First-principles data

We ran HSE06 hybrid DFT on KBiO2 in C2/c and found that its enthalpy of formation is -1.3 eV/atom.
We ran r2SCAN meta-GGA on orthorhombic HfWSi(112) surface in Pnma and found that its workfunction is 4.3 eV.
When CuAu-type CuInSe2 is calculated with r²SCAN+rVV10, the V/N is 24 A^3/atom. Measurements on CuInSe2 (I-42d) find a volume of 24.24 Å³/atom (diffraction).
When a neutral In vacancy in AgCdInS3 in Pna21 is calculated with r2SCAN meta-GGA, the change in total supercell magnetisation on introducing a vacancy is 1 Bohr magnetons.
When Zr3NiGe2 in Pnma is calculated with r2SCAN meta-GGA, the magnetic moment is 0.0 Bohr magnetons per atom.
When monoclinic Zr3FeSi3 in C2/m is calculated with r2SCAN meta-GGA, the K0 is 147 GPa.
When NaInSn2 in P212121 (start: r²SCAN) is calculated with GW (G0W0 from r²SCAN), the calculated electronic band gap is 0.5 eV.
When orthorhombic Cr2Rh3(100) surface in Cmcm is calculated with r²SCAN+rVV10, the E_surf is 2.8 J m⁻².
We ran r²SCAN+rVV10 on the (01-12) surface of HgBiAs in P3m1 (remark: perhaps lowered by a distortion) and found that its E_surf is 0.5 J m⁻².
We ran r2SCAN meta-GGA on rhombohedral LuSc(BO3)2 in R-3 and found that its enthalpy of formation is -3.3 eV/atom.
We ran r²SCAN+rVV10 on triclinic Cu2ZnSnTeSe3 in P1 and found that its magnetic moment is 0.0 Bohr magnetons per atom.
We ran r2SCAN meta-GGA on orthorhombic CaYO(BO3) in Pnma and found that its K0 is 102 GPa.
We ran r²SCAN+rVV10 on a neutral cadmium vacancy defect (VCd) in tetragonal ordered Cd0.5Zn0.5Te in I-42d (Cd-rich) and found that its defect formation enthalpy ΔHf is 2.7 eV.
When trigonal ZrGe2O6 in P-31m is calculated with r2SCAN meta-GGA, the mass per unit volume is 5.87 g cm⁻³, the decomposition energy (negative if stable) is 35 meV/atom and the energy of cohesion is 5.83 eV/atom.
We ran r2SCAN meta-GGA on a neutral N vacancy in Ni3InN in Pm-3m (N-rich) and found that its defect formation enthalpy ΔHf is 0.5 eV.
When tetragonal Sr2Ti2O5Cl2 in I4/mmm is calculated with HSE06 hybrid DFT, the calculated electronic band gap is 3.5 eV.